NbW3S8 (Cm), 2D sheet, 1 layer thick; PBE+D3(BJ); energy of cleavage 0.60 J m-2
ZrTiSe4 (P2/m), sheet, 1 layer; PBE+D3(BJ); formation energy per atom -1.10 eV atom⁻¹
beta-Ga2O3 (C2/m), (100) surface, 11.9 Å film; DFT-PBEsol; electron affinity (EA) 4.88 eV [measured: electron affinity = 4 eV (single crystal, (100) face, photoemission spectroscopy)]
Sr2NiTeO6 (I4/m), strontium-site lutetium (Lu_Sr), substituted fraction x = 1/6; DFT-PBEsol (remark: not the ground state); lattice parameter a 5.561 Å; unit cell dimension c 7.939 Å; mean dopant–neighbour distance over the 8 closest atoms 2.489 Å; lattice volume change on a per-atom basis 0.013 %
ZrGa3 (I4/mmm), (100) surface, 5.9 Å film; DFT-r2SCAN; work function Φ 4.14 eV
β-GaN (110), t_film = 4.8 Å; DFT (LDA); electron affinity (EA) 4.60 eV [measured: GaN (P63mc): electron affinity = 4.1 eV (n-type)]
Ga4AsN3 (P-43m), neutral arsenic vacancy (V_As), 32 atoms per supercell, pure elements as reference; DFT-PBEsol; formation enthalpy 0.78 eV
vacancy-ordered double perovskite Cs2SnBr6; DFT-PBEsol; formation energy per atom -1.41 eV atom⁻¹
BAl3P2As2 (P3m1), neutral oxygen interstitial defect (O_i), 32 atoms per supercell, pure elements as reference; DFT (LDA) (remark: doubtful: it includes the strain energy of another functional's geometry); formation enthalpy -3.24 eV
ZrMoSe2Te2 (P3m1), selenium-site antimony (Sb_Se) (next to 3 Zr), dopant: Sb, 25%; MS2; D(E) averaged from about 0.4 eV below to about 0.4 eV above E_F 0.436 states/eV per atom
CaMnSi (100) (P4/nmm), t_film = 5.8 Å; DFT (LDA); work function Φ 3.32 eV
Li4NI (R-3m); PET-OMat-S (machine-learned potential); bulk modulus 35 GPa